Simulation summary

With GGA-PBE, we obtain for monoclinic RuCoNiGe6 (space group C2/c) a volume per atom of 16.2 Å3/atom.
Calculations on wurtzite CuCl (space group P63mc) (+1% biaxial strain in the (0001) plane) with PET-OMat-S (machine-learned potential) yield a volume per atom of 19.9 Å3/atom. Experimentally, unstrained CuCl (P63mc) has a volume of 21.25 Å³/atom (diffraction).